Calculated properties

1. TaWS3Te (P3m1): DFT (r2SCAN) mean density of states in a window of roughly ±0.2 eV centred on EF 0.426 states/eV per atom
2. Ti2Mo2Cu (I4/mmm): HSEsol mean density of states in a window of roughly ±0.2 eV centred on EF 0.734 states/eV per atom
3. Si₂Te₅ (C2/m): WC mean density of states in a window of roughly ±0.2 eV centred on EF 0.235 states/eV per atom
4. ScCo2Sn (Fm-3m), at 10 GPa: DFT (PBEsol) mean density of states in a window of roughly ±0.2 eV centred on EF 0.384 states/eV per atom, mean Fermi velocity ⟨vF⟩ 3.952 10⁵ m/s, DOS spin polarization near EF 71.20 %, max. atomic spin moment ms 0.599 μ_B [experiment: ScCo2Sn (Fm-3m) at ambient pressure: ordered moment 0.55 μB (for Co, magnetization at 5 K)]
5. Pd₃Ag (I4/mmm): vdW-DF3-opt2 mean density of states in a window of roughly ±0.2 eV centred on EF 1.413 states/eV per atom, mean Fermi velocity ⟨vF⟩ 2.346 10⁵ m/s
6. Cu₄P (I4/m): DFT (PBEsol) mean density of states in a window of roughly ±0.2 eV centred on EF 0.293 states/eV per atom
7. SrAu2 (Fd-3m): HSE12s mean density of states in a window of roughly ±0.2 eV centred on EF 0.584 states/eV per atom
8. YScAg4 (C2/m): r²SCAN+SOC mean density of states in a window of roughly ±0.2 eV centred on EF 0.380 states/eV per atom